Task: estimate the r2SCAN+rVV10 result for OsSBr9 [P1, No. 1].
Answer: volume 31.9 Å³/atom

Task: estimate the r2SCAN+rVV10 result for BaGeTeO6 [P312].
Answer: volume 14.5 Å³/atom

Task: estimate the HSE06 result for Na2SrP2 [I4/mmm, No. 139].
Answer: volume 23.1 Å³/atom

Task: estimate the r2SCAN+U result for SrLaMnWO6 [I-4].
Answer: volume 13.2 Å³/atom

Q: What does r2SCAN give for CaFe2O4-type BaDy2O4?
A: The volume is 15.6 Å³/atom.

Q: What does PBEsol give for SrHgSn [P63mc, No. 186]?
A: The volume is 27.9 Å³/atom.

Q: What does HSE06 give for potassium triselenide [Pnma, No. 62]?
A: The volume is 31.8 Å³/atom.
As measured, K2Se3 (Cmc21) has a volume of 30.89 Å³/atom (diffraction).

Task: estimate the r2SCAN+rVV10 result for Cu3Mg(OH)6Cl2 [P-3m1].
Answer: volume 10.6 Å³/atom
When it is measured, the volume is 10.88 Å³/atom (293 K, diffraction).

Q: What does r2SCAN give for K3AcO3 [Pm-3m, No. 221]?
A: The volume is 21.0 Å³/atom.

Task: estimate the r2SCAN result for Pa2NiPTe [P63/mmc].
Answer: volume 21.3 Å³/atom

Task: estimate the r2SCAN result for ThCoP [P63/mmc, No. 194] (no spin).
Answer: volume 18.0 Å³/atom

Q: What does rev-vdW-DF2 give for TlAs4O6F [P1]?
A: The volume is 18.1 Å³/atom.

Q: What does r2SCAN give for CsAg3S2 [R-3m, No. 166]?
A: The volume is 34.2 Å³/atom.
When CsAg3S2 (C2/m) is measured, the volume is 24.09 Å³/atom (diffraction).

Q: What does PBE give for LaAuSb2 [P4/nmm, No. 129]?
A: The volume is 26.6 Å³/atom.
Experiment gives LaAuSb2 (P4/nmm) a volume of 25.66 Å³/atom (diffraction).

Q: What does r2SCAN give for Ba7Mn16P16 [P4/mmm, No. 123]?
A: The volume is 21.1 Å³/atom.

Q: What does r2SCAN give for Co3Si [Fm-3m, No. 225] (no spin)?
A: The volume is 10.2 Å³/atom.